Volume: calculated and measured

C6H4Br2O2Se (Pc). Calculations give 13.84 Å³/atom with HSE06+D3(BJ), 13.96 Å³/atom with r2SCAN+D3(BJ)-ATM and 13.59 Å³/atom with rVV10. Measurements give 13.96 Å³/atom (120 K, diffraction).

Ta2B (I4/mcm). Calculations give 13.56 Å³/atom with HSE06, 13.17 Å³/atom with LDA and 13.58 Å³/atom with r2SCAN. Experiment gives 13.56 Å³/atom (diffraction).

C7H7BrN2O (P21). Calculations give 10.41 Å³/atom with r2SCAN+rVV10. Experiment gives 10.89 Å³/atom (150 K, diffraction).

C14H18Br2N2 (P1). Calculations give 10.08 Å³/atom with r2SCAN+rVV10. In the lab it is 10.66 Å³/atom (298 K, diffraction).

TlAgI2 (I4/mcm). Calculations give 31.86 Å³/atom with PBEsol, 35.62 Å³/atom with PBE and 30.71 Å³/atom with LDA. Measurements give 33.30 Å³/atom (diffraction).

rock-salt HoTe. Calculations give 28.07 Å³/atom with r2SCAN+rVV10 and 28.48 Å³/atom with r2SCAN. In the lab it is 27.98 Å³/atom (diffraction), 28.23 Å³/atom (diffraction) and 27.67 Å³/atom (diffraction).

monoclinic B2S3. Calculations give 24.96 Å³/atom with PBE0, 18.34 Å³/atom with LDA and 21.29 Å³/atom with r2SCAN. Experiment gives 20.04 Å³/atom (diffraction).

SbPOCl8 (Pnma). Calculations give 26.14 Å³/atom with r2SCAN+D3(BJ), 26.47 Å³/atom with rev-vdW-DF2 and 25.85 Å³/atom with rVV10. In the lab it is 26.86 Å³/atom (diffraction).

Na2TiF6 (P-3m1). Calculations give 13.29 Å³/atom with r2SCAN. Measurements give 13.93 Å³/atom (diffraction).

LaPdSb3 (Pbcm). Calculations give 26.03 Å³/atom with r2SCAN+rVV10. In the lab it is 25.63 Å³/atom (298 K, diffraction).

T2-MgAl2C2. Calculations give 11.34 Å³/atom with HSE06, 11.11 Å³/atom with LDA and 11.6 Å³/atom with PBE. Measurements give 11.49 Å³/atom (298 K, diffraction).

kyawthuite (BiSbO4). Calculations give 14.02 Å³/atom with SevenNet-0 (machine-learned potential), 13.85 Å³/atom with PBE and 14.21 Å³/atom with r2SCAN. In the lab it is 12.86 Å³/atom (293 K, diffraction).